According to PBE0, Ba2 O6 Ti1 Zr1 (Amm2) has a calculated band gap of 4.96 eV. Measurements on Ba2 O6 Ti1 Zr1 (alloy, Pm-3m) find a band gap of 3.3 eV (diffuse reflectance).

According to WC, Al1 Ga1 In2 O6 (R3) (fixed ScIn2GaO6 cell) has a calculated band gap of 1.55 eV.

At the r²SCAN level, thenardite (anhydrous sodium sulfate) (Fddd) ((001)-plane biaxial strain: +3%, cell clamped out of plane) shows a calculated band gap of 5.73 eV.

According to PBEsol+D3, chalcopyrite In0.5Ga0.5P ((001)-plane biaxial strain: +3%, cell clamped out of plane) has a calculated band gap of 0.65 eV. In the lab, unstrained In0.5Ga0.5P (alloy, F-43m) shows a band gap of 1.9 eV (295 K).

At the HSE06@PBE level, Ba4 O15 Sr1 Zr5 (Cmmm) shows a calculated band gap of 5.02 eV.

At the GW (G0W0 from PBE) level, Cd2SSe (P-4m2) shows a calculated band gap of 1.46 eV.

At the r2SCANh level, ordered Sn0.2Ge0.4Si0.4 (R3m) shows a calculated band gap of 0.45 eV.

At the r2SCAN+rVV10 level, Al2 Ga1 P3 (Imm2) shows a calculated band gap of 1.85 eV.